Calculated properties

Compound & Space group & Case & Method & Remark & Result & experiment \\
\hline
magnesium orthogermanate (Mg2GeO4) & No. 164 & - & r2SCAN+D3(BJ) & - & directionally averaged hole effective mass (harmonic mean) 8.794 m0 & - \\
Sc2TaNbO8 & P2 & - & LDA & doubtful & directionally averaged hole effective mass (harmonic mean) 2.708 m0 & - \\
Sr2MgIrO6 & No. 225 & -3.6% biaxial strain in the (001) plane, other dimensions held & PBE & not the ground state & mean NN distance 2.070 Å; smallest first-neighbour distance of iridium 1.894 Å; maximum first-shell Ir–neighbour separation r_max 1.935 Å & - \\
ordered Ga0.75Al0.125In0.125P & No. 6 & +1.6% uniaxial strain along [010] & HSE06@PBE & - & computed minimum vertical band gap 2.034 eV & - \\
ScSi3 & No. 221 & on the lattice of ScGa3 & optB86b-vdW & doubtful & D(E) averaged from about 0.2 eV below to about 0.2 eV above EF 0.464 states/eV per atom; average electron speed at the Fermi level 6.948 10⁵ m/s & - \\
ZrTiVN3 & No. 156 & on the lattice of ZrTiNbN3 & PBE & - & D(E) averaged from about 0.2 eV below to about 0.2 eV above EF 0.582 states/eV per atom & - \\
AlBCSe & No. 156 & on the lattice of AlBCS & LDA & - & D(E) averaged from about 0.2 eV below to about 0.2 eV above EF 0.241 states/eV per atom; average electron speed at the Fermi level 9.982 10⁵ m/s & - \\
ordered In0.5Ga0.5Sb & No. 156 & - & PBEsol & doubtful & second-order elastic constant C44 19.59 GPa; Poisson's ratio from the Hill-averaged bulk and shear moduli 0.276; Vickers hardness HV from an empirical formula 3.644 GPa; longitudinal sound speed in the polycrystalline material 3.724 km s⁻¹; polycrystalline shear wave velocity 2.071 km s⁻¹; Debye temperature derived from elastic moduli 217.2 K & - \\
zinc-blende ZnO & - & - & PBE+D3(BJ) & - & VRH shear modulus G 37.79 GPa; Young's modulus (Voigt–Reuss–Hill average) 103.7 GPa; second-order elastic constant C11 159.5 GPa; second-order elastic constant C12 123.7 GPa; second-order elastic constant C44 61.90 GPa & ZnO (P63mc): Young's modulus = 123.5 GPa (bulk reference value, conventional grain size); ZnO (wurtzite, P63mc): shear modulus = 46 GPa (Voigt average from measured single-crystal stiffnesses) \\
Li2HfWO6 & R3 & -4.5% uniaxial strain along [0001], other dimensions held & HSE06@PBE & - & computed minimum vertical band gap 5.080 eV & - \\
manganese telluride (MnTe) & No. 194 & +1.2% biaxial strain in the (0001) plane & LDA & - & V/N 21.8 A^3/atom & unstrained MnTe (Fm-3m): volume = 26.73 Å³/atom (diffraction) \\
TiWO5 & Amm2 & +2.4% biaxial strain in the (001) plane & PBE & doubtful: the average over energy may be far from the value at the Fermi level itself, and can even change the other way & D(E) averaged from about 0.2 eV below to about 0.2 eV above EF 0.084 states/eV per atom & - \\